Computed values

PBE run on LaSbTe (space group P4/nmm, tetragonal), (100) surface plane, 4.4 Å thick layer finished: electron affinity = 4.60 eV
PET-MAD-S 1.6 (machine-learned potential) run on ordered PbS0.6Te0.4 (space group R-3m, rhombohedral), (11-20) surface plane, 6.5 Å thick layer finished: surface energy = 0.55 J/m²
LDA run on CaC2 (space group I4/mmm, tetragonal), Vac_C^{0}, 48-site supercell (remark: doubtful: the moment doesn't fit the electron count, so bands are partly filled on this k-mesh) finished: net spin moment of the cell = 2.148 μB, largest spin moment on one atom = 1.868 μB
HSE06@PBE run on BeZnSe2 (space group R3m, rhombohedral) finished: calculated widest gap near the Fermi level = 3.308 eV, calculated gap between filled and empty levels = 3.308 eV
r2SCAN run on η-AuSn4 (space group Ccce, orthorhombic), (001) surface plane, 6.6 Å thick layer finished: density of states within about 0.2 eV of the Fermi level = 0.376 states/eV per atom
PBE+D3(BJ) run on AgCuAl2 (space group P2/m), Ge substituting for Al (next to 2 Ag, 6 Al and 4 Cu), under +2.4% of biaxial strain in the (001) plane (on the ordered crystal's own axes), 25% Ge finished: density of states within about 0.4 eV of the Fermi level = 0.338 states/eV per atom
MS2 run on ordered Ga0.2Al0.8, (001)-oriented slab, ~12 Å thick ({311} of the parent cubic lattice), outermost Al replaced by Tl finished: work function = 3.72 eV
r2SCAN run on AlB2-type TiB2 finished: density of states within about 0.4 eV of the Fermi level = 0.121 states/eV per atom
PBEsol run on RhCoPt2 (space group C2/m), (010) surface, 5.4 Å film finished: mean distance to the nearest neighbour = 2.514 Å, distance between the film's outermost nuclei = 3.925 Å, shortest distance between two atoms = 2.439 Å
HSE06 run on HfTaTi2O8 (space group Cmm2, orthorhombic) finished: magnetic moment = 0.08 μB per atom
PBE run on ordered Sn0.5Ge0.5 (space group P3m1, trigonal) finished: density of states within about 0.4 eV of the Fermi level = 0.140 states/eV per atom
PBE run on PtPd3Ge4 (space group Pm, monoclinic) finished: density of states within about 0.4 eV of the Fermi level = 0.301 states/eV per atom
PBE run on PbFCl-type SrFCl finished: mean electronic relative permittivity = 2.862, long-wavelength refractive index (mean over directions) = 1.692, birefringence (extraordinary less ordinary index) = -0.018; vs expt.: electronic permittivity 2.71 (in the basal plane), refractive index 1.651 (tetragonal, at 589 nm, in the basal plane)
PBE+D3(BJ) run on Ge, (001) surface plane, 7.1 Å slab, dangling bonds saturated with H (remark: doubtful: it includes the strain energy of another functional's geometry) finished: surface energy relative to the bulk and H2 molecules = 0.724 J/m²
PBEsol run on RuRhCoAl3 (space group Amm2, orthorhombic), (010) surface plane, 10.3 Å thick layer finished: surface energy = 2.49 J/m²
HSE06@PBE run on Cs2TeCl6 (space group Fm-3m), (111) surface, 5.8 Å film finished: ionization energy = 6.42 eV
rev-vdW-DF2 run on Nb2W3 (space group I4/mmm, tetragonal), Vac_W^{0} (next to 4 Nb and 4 W), 25-site supercell finished: density of states within about 0.4 eV of the Fermi level = 0.681 states/eV per atom
PBE0@PBE run on Al2O3, (0001)-oriented slab, thickness of about 9 Å, with substitution of the outermost Al by Ga finished: calculated smallest direct gap = 6.513 eV
PW91 run on Ga2SeS (space group P63mc), As substituting for S, under -1.5% of biaxial strain in the (0001) plane, 1 in 8 (remark: doubtful: it includes the strain energy of another functional's geometry) finished: substitution energy = 2.01 eV
PBEsol run on Ni2PtPd3Si3 (space group Amm2, orthorhombic) finished: density of states within about 0.4 eV of the Fermi level = 0.258 states/eV per atom, energy of mixing from PtPdSi and NiPdSi in the Amm2 structure = 24.66 meV/atom
PBEsol run on monoclinic HfO2, (010) surface plane, 7.7 Å thick layer finished: surface energy = 2.74 J/m²
PBEsol+D3 run on InGa4AlN6 (space group Cm, monoclinic), N_i^{0}, 36-site supercell finished: net spin moment of the cell = 1 μB, largest spin moment on one atom = 0.501 μB
PBEsol run on TiSiC2 (space group P3m1, trigonal) finished: lattice constant a = 3.246 Å, lattice constant c = 5.053 Å
PBE run on SnSiGe2 (space group Pmn21), neutral Ge-on-Si antisite, 32-atom cell finished: density of states within about 0.4 eV of the Fermi level = 0.050 states/eV per atom
WC run on Nb2STe3, sheet finished: work function = 5.05 eV
r2SCAN run on Mg2Bi3SbO12 (space group Cmm2, orthorhombic) finished: bulk modulus = 152 GPa
PET-OMAD-S (machine-learned potential) run on Ta3Al5 (space group P4/mmm, tetragonal), Ga_Al (next to 8 Al and 4 Ta), 1 of 20 replaced finished: substitution energy = 0.03 eV
RPBE run on Ga4As3N (space group P-43m, cubic) (remark: doubtful) finished: density of states within about 0.4 eV of the Fermi level = 0.109 states/eV per atom
LDA run on ordered In0.5Ga0.5AlSe3 (space group R3, rhombohedral) (remark: doubtful: so small a gap may close between the k-points) finished: calculated band gap = 0.07 eV
PBEsol run on Cu2CdTiS4 (space group I-42m), (100) surface, 8.2 Å film finished: calculated band gap = 0.58 eV
PBE run on MgTiCu2 (space group P4/mmm, tetragonal), Ta_Ti, Ta doping level: 25% finished: density of states within about 0.4 eV of the Fermi level = 0.706 states/eV per atom, spin polarisation near the Fermi level = 3.95 %, net spin moment of the cell = 1.517 μB, largest spin moment on one atom = 0.370 μB
rev-vdW-DF2 run on Bi2S3 (space group R-3m, rhombohedral), 2D form, number of layers: 2 finished: electron affinity = 5.52 eV